{"compound": "Y₂S₃", "space_group": "Fddd, No. 70", "method": "r2SCAN+rVV10", "enthalpy of formation [eV atom⁻¹]": -2.40, "lab value": "Y2S3 (P21/m): formation enthalpy = -1180 kJ/mol (298 K)"}
{"compound": "CsK2BiO3", "space_group": "P213", "method": "hybrid DFT (HSE06)", "enthalpy of formation [eV atom⁻¹]": -1.33}
{"compound": "TaFeAs", "space_group": "F4̄3m, No. 216", "method": "DFT (r2SCAN)", "enthalpy of formation [eV atom⁻¹]": -0.37}
{"compound": "Na₂MgSbBr", "space_group": "P3̄m1, No. 164", "method": "optB86b-vdW", "enthalpy of formation [eV atom⁻¹]": -0.90}
{"compound": "Cr₃MnFe₄Al₈Si₈H", "space_group": "P1, No. 1", "system": "NM calculation", "method": "DFT (r2SCAN)", "enthalpy of formation [eV atom⁻¹]": -0.18}
{"compound": "orthorhombic CsSnBr3", "space_group": "Pnma", "method": "r2SCAN+rVV10", "enthalpy of formation [eV atom⁻¹]": -1.36}
{"compound": "KLiY2Ge2S6", "space_group": "P21/m", "method": "DFT-PBEsol", "enthalpy of formation [eV atom⁻¹]": -1.34}
{"compound": "BaSrCdMoO₆", "space_group": "P2₁, No. 4", "method": "r2SCAN+rVV10", "enthalpy of formation [eV atom⁻¹]": -2.58}
{"compound": "CaZn₁₁", "space_group": "I4₁/amd, No. 141", "method": "DFT (r2SCAN)", "enthalpy of formation [eV atom⁻¹]": -0.20}
{"compound": "CuCd₂AlTe₄", "space_group": "I4̄2m, No. 121", "method": "DFT (r2SCAN)", "enthalpy of formation [eV atom⁻¹]": -0.48}
{"compound": "Ti3NbN4", "space_group": "Pm-3m", "method": "DFT (r2SCAN)", "enthalpy of formation [eV atom⁻¹]": -1.74}
{"compound": "PaOI₃", "space_group": "Cmcm, No. 63", "method": "r2SCAN+rVV10", "enthalpy of formation [eV atom⁻¹]": -1.85}
{"compound": "LiMgInTeO₆", "space_group": "R3, No. 146", "method": "DFT (r2SCAN)", "enthalpy of formation [eV atom⁻¹]": -1.90}
{"compound": "Ta2MoBSb", "space_group": "Cmcm", "method": "r2SCAN+rVV10", "enthalpy of formation [eV atom⁻¹]": -0.26}
{"compound": "Pd12Ag6Tl", "space_group": "R-3", "method": "DFT (r2SCAN)", "enthalpy of formation [eV atom⁻¹]": -0.09}
{"compound": "V₂O₅", "space_group": "P4₂/m, No. 84", "method": "r2SCAN+U+rVV10", "enthalpy of formation [eV atom⁻¹]": -2.21, "lab value": "V2O5 (Pmmn): formation enthalpy = -1551 kJ/mol (powder, 298 K, standard enthalpy quoted from the CRC Handbook)"}